We ran optB86b-vdW on half-Heusler BiLuPt in F$\bar{4}$3m, #216 and found that its average volume per atom is 24.2 A^3/atom.

In the lab, NiSbTi (F-43m) shows a volume of 16.87 Å³/atom (diffraction). When NiSbTi in F$\bar{4}$3m, #216 is calculated with revPBE, the average volume per atom is 17.9 A^3/atom.

In the lab, Ni2SnV (Fm-3m) shows a volume of 13.74 Å³/atom (diffraction). When Heusler Ni$_2$SnV in Fm$\bar{3}$m, #225 is calculated with vdW-DF-cx, the average volume per atom is 13.4 A^3/atom.

In the lab, TeYb (Fm-3m) shows a volume of 32.25 Å³/atom (diffraction). We ran LDA on TeYb in Fm$\bar{3}$m, #225 and found that its average volume per atom is 28.0 A^3/atom.

In the lab, NaSb (P21/c) shows a volume of 29.80 Å³/atom (diffraction). When NaSb in P2$_1$/c, #14 is calculated with HSE06+D3, the average volume per atom is 26.9 A^3/atom.

In the lab, F3Sb (Ama2) shows a volume of 16.76 Å³/atom (diffraction). We ran MACE-MPA-0 (a learned potential that was trained on PBE), at its own relaxed structure and not DFT's on F$_3$Sb in Ama2, #40 and found that its average volume per atom is 18.8 A^3/atom.

When CoPS$_3$ in C2/m, #12 is calculated with r2SCANh, the average volume per atom is 20.1 A^3/atom.

As measured, MnO4V2 (Fd-3m) has a volume of 11.04 Å³/atom (diffraction). We ran PBE+U on MnO$_4$V$_2$ in Fd$\bar{3}$m, #227 and found that its average volume per atom is 11.5 A^3/atom.

Experiment gives GaP (F-43m) a volume of 20.24 Å³/atom (diffraction). When GaP is calculated with LAK, the average volume per atom is 21.0 A^3/atom.

When NNd (Fm-3m) is measured, the volume is 16.87 Å³/atom (diffraction). When NaCl-type NNd is calculated with rVV10, the average volume per atom is 17.6 A^3/atom.

Experiment gives Rb2In2(Te4O10)(TeO3)2 (P-1) a volume of 17.27 Å³/atom (298 K, diffraction). We ran rVV10 on Rb2In2(Te4O10)(TeO3)2 in P-1 and found that its average volume per atom is 17.7 A^3/atom.

We ran vdW-DF2 on AlRe$_2$ in I4/mmm, #139 and found that its average volume per atom is 15.3 A^3/atom.

In experiments on GeHfO4 (I41/a), the volume is 10.34 Å³/atom (diffraction). We ran LDA on GeHfO$_4$ in I4$_1$/a, #88 and found that its average volume per atom is 10.0 A^3/atom.

We ran r2SCAN-L on B$_6$P in R$\bar{3}$m, #166 and found that its average volume per atom is 8.7 A^3/atom.

In experiments on LuCd4O(BO3)3 (Cm), the volume is 11.77 Å³/atom (293 K, diffraction). When LuCd4O(BO3)3 in Cm is calculated with PBE0, the average volume per atom is 11.8 A^3/atom.

When PdS (P42/m) is measured, the volume is 17.07 Å³/atom (diffraction). We ran HSE06+D3 on tetragonal PdS and found that its average volume per atom is 16.6 A^3/atom.

In the lab, AgNbO3 (Pbcm) shows a volume of 12.15 Å³/atom (292 K, diffraction). When orthorhombic AgNbO$_3$ in Pbcm, #57 is calculated with BLYP, the average volume per atom is 13.2 A^3/atom.

In the lab, SiI4 (Pa-3) shows a volume of 42.98 Å³/atom (diffraction). When SiI4 in Pa-3 is calculated with revTPSS (remark: it relaxed far from the starting structure), the average volume per atom is 70.6 A^3/atom.

In experiments on MnMoO4 (C2/m), the volume is 14.23 Å³/atom (diffraction). We ran PBE+U on α-MnMoO$_4$ in C2/m, #12 and found that its average volume per atom is 15.1 A^3/atom.

When O2W (P21/c) is measured, the volume is 11.09 Å³/atom (diffraction). When monoclinic O$_2$W is calculated with PBE+U, the average volume per atom is 12.1 A^3/atom.

When Dy2O3 (Ia-3) is measured, the volume is 15.01 Å³/atom (diffraction). We ran vdW-DF2 on Dy$_2$O$_3$ in Ia$\bar{3}$, #206 and found that its average volume per atom is 16.0 A^3/atom.

When La$_3$Ni in Pnma, #62 is calculated with PBEsol, the average volume per atom is 28.3 A^3/atom.

We ran r2SCAN0 on Al$_{14}$Ca$_{12}$O$_{33}$ in I$\bar{4}$, #82 and found that its average volume per atom is 14.3 A^3/atom.

We ran PBE on BiO$_{12}$Pb$_3$V$_3$ in Cc, #9 and found that its average volume per atom is 17.4 A^3/atom.

When O12Rb2Se4Zn3 (P21/c) is measured, the volume is 17.32 Å³/atom (293 K, diffraction). We ran AM05 on O$_{12}$Rb$_2$Se$_4$Zn$_3$ in P2$_1$/c, #14 and found that its average volume per atom is 18.6 A^3/atom.

When AlN (P63mc) is measured, the volume is 10.43 Å³/atom (diffraction). We ran vdW-DF3-opt2 on AlN in F-43m and found that its average volume per atom is 10.6 A^3/atom.

In experiments on Co2SnTi (Fm-3m), the volume is 13.96 Å³/atom (diffraction). When Heusler Co$_2$SnTi in Fm$\bar{3}$m, #225 is calculated with rVV10, the average volume per atom is 14.3 A^3/atom.

We ran revPBE on Y5Si3 in P63/mcm and found that its average volume per atom is 25.1 A^3/atom.

Measurements on WB (I41/amd) find a volume of 10.27 Å³/atom (diffraction). When α-WB in I41/amd is calculated with r2SCANh, the average volume per atom is 10.3 A^3/atom.

In the lab, GeLi4S4 (Pnma) shows a volume of 18.59 Å³/atom (diffraction). When GeLi$_4$S$_4$ in Pnma, #62 is calculated with r2SCANh, the average volume per atom is 18.6 A^3/atom.

As measured, MoO2 (P21/c) has a volume of 10.96 Å³/atom (diffraction). When monoclinic MoO$_2$ in P2$_1$/c, #14 is calculated with PBEsol, the average volume per atom is 10.8 A^3/atom.

In the lab, CCs2O3 (P21/c) shows a volume of 21.21 Å³/atom (diffraction). When CCs$_2$O$_3$ in P2$_1$/c, #14 is calculated with RPBE, the average volume per atom is 25.0 A^3/atom.